Computed values

Pb2NiN2 (I4/mmm) by rev-vdW-DF2 → volume 17.4 Å³/atom
rock-salt ScS by r2SCAN+SOC → density of states within about 0.2 eV of the Fermi level 0.515 states/eV per atom, mean Fermi velocity 7.468 10⁵ m/s
Co (Fm-3m) by PBEsol → volume 10.5 Å³/atom; vs experiment: volume 11.13 Å³/atom (291 K, diffraction)
Sn3GeSi2N8 (Pm), -2.4% biaxial strain in the (001) plane by PBEsol → lattice constant a 7.791 Å, lattice constant b 3.115 Å, lattice constant c 8.167 Å, density 5.519 g/cm³, mean distance to the nearest neighbour 1.856 Å, shortest distance from Sn to its first shell of neighbours 1.970 Å
In<sub>4</sub>PAs<sub>3</sub> (R3m, no. 160) by GFN1-xTB (tight binding) (remark: without LO-TO splitting) → top optical phonon 335 cm-1
Li<sub>3</sub>Ag<sub>3</sub>I<sub>5</sub>Br (P3m1, no. 156) by PBEsol → hole mass (harmonic mean over directions) 0.686 m_e
Al<sub>2</sub>PAs (R3m, no. 160), +3% uniaxial strain along [0001] by GFN1-xTB (tight binding) → volume 21.8 Å³/atom
LiSbTe2 (R-3m) by HSE06@PBE → computed band gap 1.06 eV